According to DFT (LDA), monoclinic RuTaTe₄ (P2/m) has a volume of 24.7 Å³ per atom.

At the DFT-PBE level, SnGeTe2 (R3m) shows a calculated smallest direct gap of 0.558 eV.

According to DFT (LDA), tetragonal Fe (I4/mmm) (-1.6% uniaxial strain along [100]) has a volume of 9.9 Å³ per atom. Measurements on unstrained Fe (Im-3m) find a volume of 11.64 Å³/atom (10 K, diffraction).

At the DFT (LDA) level, trigonal Pb₆S₅Se (P3̄m1) shows a bulk modulus of 64 GPa.

According to hybrid DFT (HSE06), rhombohedral Na₂Nb₂O₃Se₃ (R3) has a calculated band gap of 1.27 eV.

At the PBE+D3(BJ) level, zinc-blende AlAs (at 3 GPa) shows a hole mass (harmonic mean over directions) of 0.254 m_e.

According to SevenNet-l3i5 (machine-learned potential), Al2YLuO6 (P3m1) has an elastic constant C44 of 37.77 GPa.

According to DFT-PBEsol, Cs2MoCl6 (Fm-3m) has a volume of 29.3 Å³ per atom. Measurements on it find a volume of 29.58 Å³/atom (293 K, diffraction).